Simulation summary

| compound | symmetry | method | remark | bulk modulus [GPa] | lab value |
|---|---|---|---|---|---|
| HfZrNbN3 | Imm2 | MACE-MPA-0 (machine-learned potential) | - | 270 | - |
| YLaLu2B16 | #6 | MACE-MPA-0 (machine-learned potential) | - | 188 | - |
| Ti4CN3 | #47 | PET-MAD-S 1.6 (machine-learned potential) | - | 252 | - |
| Cr3AlCd2S8 | #166 | GGA-PBE | - | 81 | - |
| NiAl | #123 | EAM (force field) | - | 162 | NiAl (Pm-3m): bulk modulus 166 GPa |
| CoNiCuSn | P21/m | MACE-MPA-0 (machine-learned potential) | - | 146 | - |
| MoBaAs2O8 | #12 | SevenNet-l3i5 (machine-learned potential) | - | 50 | - |
| Nb2Ta2CN3 | #156 | PET-OMat-S (machine-learned potential) | - | 321 | - |
| Fe8WMoHf2 | #156 | PET-OMat-S (machine-learned potential) | - | 139 | - |
| SnSi2GeO8 | P-1 | GGA-PBEsol | - | 245 | - |
| NbTaZrN3 | #8 | MACE-MPA-0 (machine-learned potential) | - | 310 | - |
| rock-salt PbTe | #225 | MACE-MPA-0 (machine-learned potential) | - | 39 | bulk modulus 41 GPa (cubic, polycrystal, 293 K) |
| SiGeO4 | #65 | rigid-ion Morse (force field) | - | 295 | - |
| IrCo3 | #221 | r²SCAN | doubtful | 227 | - |
| rock-salt HfC | #225 | LDA | - | 268 | bulk modulus 242 GPa (room-temperature experiment of Brown et al. 1966) |
| Zr3Si3N8 | #146 | PET-OMat-S (machine-learned potential) | - | 148 | - |
| Ge4Te3S | #160 | GGA-PBE | - | 36 | - |
| RuRh3Al4 | Im-3m | GGA-PBEsol | - | 216 | - |
| Zn3CdO4 | #8 | GGA-PBEsol | - | 133 | - |
| GaAl3Sc6N10 | #38 | PET-OMAD-S (machine-learned potential) | - | 211 | - |
| W2Ta2C3N | #42 | PET-MAD-S 1.6 (machine-learned potential) | - | 281 | - |
| PdNi2 | P-3m1 | PET-OMat-S (machine-learned potential) | - | 187 | - |
| Mo2WHf5N8 | #6 | PET-OMat-S (machine-learned potential) | - | 289 | - |
| InAl5P3As3 | #8 | GGA-PBEsol | - | 76 | - |